* Te8WZr (P422), on the lattice of TiWTe8: DFT-PBEsol average distance from each atom to its closest neighbor 2.832 Å, average of the 8 shortest interatomic distances from the Zr site 2.929 Å
* MoReSe4 (P-6m2): r2SCAN+rVV10 net magnetic moment μ 0.16 μB/atom
* MoN2W (P-3m1): DFT-PBE (remark: doubtful: it includes the strain energy of another functional's geometry) E_form -0.30 eV/atom
* CuNi3 (I4/mmm), -3% uniaxial strain along [110]: DFT-PBE N(E) within ~0.2 eV of EF 1.284 states/eV per atom, mean Fermi speed 2.143 10⁵ m/s, near-EF spin polarization -68.05 %, maximum atom-resolved spin moment 0.542 Bohr magnetons, strain energy Es 7.908 meV atom⁻¹, uniaxial stress (tension positive) -7.933 GPa
* AsInNSc (P3m1), on the lattice of InGaNAs: WC N(E) within ~0.2 eV of EF 0.375 states/eV per atom
* Mo5N8W3 (Pmm2), Pmm2 order with 44% unlike pairs: PET-OMat-S (machine-learned potential) average volume per atom 10.2 Å^3/atom
* HfO6Si2 (C222): DFT-HSE06 theoretical minimum direct band gap 6.872 eV
* AlSi2Y2 (Immm), +1.5% biaxial strain in the (001) plane: SCAN N(E) within ~0.2 eV of EF 0.456 states/eV per atom
* FeCrO4, sheet, -1.5% uniaxial strain in its plane, at right angles to a shortest lattice vector: DFT-PBEsol a-axis length 2.842 Å, cell parameter along the b axis 4.852 Å, average distance from each atom to its closest neighbor 1.881 Å, distance between the outermost atomic planes 1.911 Å, shortest bond length from Fe to its first coordination sphere 1.877 Å, distance from iron to the furthest atom in its first coordination sphere 1.881 Å
* HfN2V (Pmmm), -1.5% biaxial strain in the (001) plane: SevenNet-0 (machine-learned potential) average volume per atom 10.3 Å^3/atom
* BaSb2 (Pa-3): DFT-PBEsol min. optical phonon freq. at Γ (imag. as negative) -33.29 cm⁻¹
* MoN4Ti4V3 (Pmm2), -1.5% biaxial strain in the (010) plane: DFT-PBEsol average volume per atom 11.4 Å^3/atom
* CsCrS2 (R-3m): DFT-PBEsol net magnetic moment μ 0.75 μB/atom
* Bi2GeSe2Te2 (I-4m2): DFT-r2SCAN average volume per atom 30.1 Å^3/atom
* CrN6Nb3Ti2 (P3m1), -1% uniaxial strain along [11-20]: DFT-PBEsol net magnetic moment μ 0.18 μB/atom
* Cd2O4Si (I4/mmm), on the lattice of Ca2SiO4: GW (G₀W₀@PBE) theoretical bandgap energy 1.77 eV
* ScTiC2 (R-3m), +2% uniaxial strain along [0001], other dimensions held: RPBE N(E) within ~0.2 eV of EF 0.435 states/eV per atom, mean Fermi speed 5.561 10⁵ m/s
* TaTi3Si2Ge2 (Pmmm): MACE-MPA-0 (machine-learned potential) min. optical phonon freq. at Γ (imag. as negative) 20.91 cm⁻¹
* cubic perovskite CsCdF3 (Pm-3m), -1% uniaxial strain along [110]: DFT-PBE average volume per atom 18.8 Å^3/atom
* SeZn (R3m), +1.5% biaxial strain in the (0001) plane: DFT-PBEsol theoretical minimum direct band gap 1.109 eV; vs lab value: unstrained SeZn (cubic, F-43m): band gap 2.8 eV
* NiPtTe2 (R3m), +1.5% biaxial strain in the (0001) plane: DFT (LDA) average volume per atom 20.8 Å^3/atom
* Ge2NbSi6Ti2Zr (C222), +1.6% biaxial strain in the (010) plane, other dimensions held: DFT-r2SCAN N(E) within ~0.4 eV of EF 0.288 states/eV per atom, half-trace of the in-plane stress tensor (compression negative) 4.774 GPa
* TiV3O8 (P2/m), -0.5% biaxial strain in the (001) plane: DFT-PBEsol N(E) within ~0.4 eV of EF 0.471 states/eV per atom, near-EF spin polarization 73.36 %, maximum atom-resolved spin moment 1.128 Bohr magnetons, strain energy Es 0.530 meV atom⁻¹, half-trace of the in-plane stress tensor (compression negative) -1.538 GPa
* Al2LaO6Sc (I-42m): SevenNet-l3i5+D3(BJ) (machine-learned potential) average volume per atom 10.2 Å^3/atom
* CNTiV (P4/mmm): DFT-r2SCAN (remark: without LO-TO splitting) top zone-centre optical mode 643 cm⁻¹
* Al4Se3S (P3m1): revPBE+D3(BJ) theoretical minimum direct band gap 2.280 eV
* GeMoSiZr (Pmmm), at 12 GPa: rSCAN N(E) within ~0.2 eV of EF 0.489 states/eV per atom, mean Fermi speed 6.036 10⁵ m/s
* CPTiW (R3m), +3.6% biaxial strain in the (10-10) plane: DFT-PBEsol average volume per atom 13.0 Å^3/atom
* CuCr2Se4 (Fd-3m), +0.8% uniaxial strain along [001]: CHGNet 0.3.0 (machine-learned potential) average volume per atom 20.2 Å^3/atom; vs lab value: unstrained CuCr2Se4 (Fd-3m): volume 19.72 Å³/atom (293 K, diffraction)
* Ga2In2Se3Te (P3m1): PET-MAD-S 1.6+D3(BJ) (machine-learned potential) elastic stiffness coefficient c44 9.14 GPa, ν_VRH 0.262
* cubic O3SnSr (Pm-3m), -1% uniaxial strain along [111]: DFT-PBE average volume per atom 13.8 Å^3/atom; vs lab value: unstrained O3SnSr (Pnma): volume 13.07 Å³/atom (diffraction)
* AlAs4Ga3 (R3m): DFT-r2SCAN hole eff. mass (directional harmonic avg.) 0.148 m₀